Simulation summary

Compound & Space group & Case & experimental value & Theory & Remark & Result \\
\hline
Al1 Au1 Hf1 & No. 187 & - & - & r2SCAN & - & lattice constant a 4.417 Å; lattice constant c 3.194 Å; density 12.38 g/cm³; mean distance to the nearest neighbour 2.703 Å \\
Ge3 Si2 Sn1 & No. 8 & (001)-plane biaxial strain: +1% & - & r2SCAN & - & lattice constant a 13.57 Å; lattice constant b 4.092 Å; lattice constant c 5.716 Å; density 4.546 g/cm³; mean distance to the nearest neighbour 2.440 Å; shortest distance from Sn to its first shell of neighbours 2.605 Å \\
HfTiAu2 & P4mm & - & - & r2SCAN & - & lattice constant a 3.415 Å; lattice constant c 6.198 Å; density 14.25 g/cm³; mean distance to the nearest neighbour 2.788 Å; shortest distance from Au to its first shell of neighbours 2.747 Å; longest distance from Au to its first shell of neighbours 3.415 Å \\
PoO2 (polonium dioxide) & No. 225 & - & a = 5.637 Å (fluorite type), density = 8.96 g/cm³ & HSE06 & - & lattice constant a 5.425 Å; density 10.03 g/cm³; mean distance to the nearest neighbour 2.349 Å; shortest distance from Po to its first shell of neighbours 2.349 Å; longest distance from Po to its first shell of neighbours 2.349 Å \\
ZrMo2O8 (zirconium molybdate) & No. 31 & - & a = 5.879, b = 7.329, c = 9.13 Å (295 K, powder X-ray diffraction, on the paper's own axes); ZrMo2O8 (monoclinic, C2/c): density = 4.771 g/cm³ (powder, X-ray density, X-ray diffraction) & r2SCAN & - & lattice constant a 5.908 Å; lattice constant b 7.341 Å; lattice constant c 9.195 Å; density 3.423 g/cm³; mean distance to the nearest neighbour 1.782 Å; shortest distance from Zr to its first shell of neighbours 2.051 Å \\
ZnTe (zinc telluride) & No. 181 & - & ZnTe (zincblende, F-43m): density = 5.639 g/cm³ & HSE06 & - & lattice constant a 4.313 Å; lattice constant c 9.730 Å; density 6.133 g/cm³; mean distance to the nearest neighbour 2.698 Å; shortest distance from Te to its first shell of neighbours 2.698 Å; longest distance from Te to its first shell of neighbours 2.698 Å \\
Cd1 Mg1 S4 Zn2 & No. 38 & - & - & r2SCAN & - & lattice constant a 3.928 Å; lattice constant b 7.851 Å; lattice constant c 11.26 Å; density 3.784 g/cm³; mean distance to the nearest neighbour 2.383 Å \\
ZnTiN2 (zinc titanium nitride) & No. 122 & - & - & r2SCAN & - & lattice constant a 4.583 Å; lattice constant c 9.142 Å; density 4.886 g/cm³; mean distance to the nearest neighbour 1.955 Å \\
K1 Nb1 O4 Rb2 & No. 121 & - & - & PBEsol & - & lattice constant a 5.675 Å; lattice constant c 11.44 Å; density 3.306 g/cm³; mean distance to the nearest neighbour 2.184 Å \\
Ag2 Br4 Pb1 & No. 12 & - & - & r2SCAN & - & lattice constant a 12.67 Å; lattice constant b 4.538 Å; lattice constant c 7.882 Å; density 5.566 g/cm³; mean distance to the nearest neighbour 2.703 Å; β of the conventional cell 102.3 ° \\
Co1 Ru1 V6 & No. 200 & - & - & r2SCAN & - & lattice constant a 4.685 Å; density 7.519 g/cm³; mean distance to the nearest neighbour 2.390 Å \\
ZnCrF6 & R-3 & - & - & r2SCAN & - & lattice constant a 4.982 Å; lattice constant c 13.33 Å; density 4.023 g/cm³; mean distance to the nearest neighbour 1.850 Å \\
InGeBi & Cm & - & - & PBEsol & - & lattice constant a 5.054 Å; lattice constant b 4.880 Å; lattice constant c 6.521 Å; density 8.802 g/cm³; mean distance to the nearest neighbour 3.038 Å; β of the conventional cell 111.6 ° \\
Cs2 Pt1 S1 Te1 & No. 44 & - & - & HSE06 & - & lattice constant a 3.864 Å; lattice constant b 11.04 Å; lattice constant c 7.997 Å; density 6.044 g/cm³; mean distance to the nearest neighbour 2.909 Å; mean distance from Te to its 2 nearest neighbours 2.613 Å \\
wolframite-type nickel molybdate & - & (001)-plane biaxial strain: -1% & - & HSE06 & not the ground state & lattice constant a 4.557 Å; lattice constant b 5.632 Å; lattice constant c 4.885 Å; density 5.791 g/cm³; mean distance to the nearest neighbour 1.846 Å; shortest distance from Mo to its first shell of neighbours 1.767 Å \\
As1 Se1 Ti1 & No. 12 & - & - & r2SCAN & - & lattice constant a 6.168 Å; lattice constant b 12.19 Å; lattice constant c 3.492 Å; density 6.190 g/cm³; mean distance to the nearest neighbour 2.561 Å; mean distance from Se to its 4 nearest neighbours 2.669 Å \\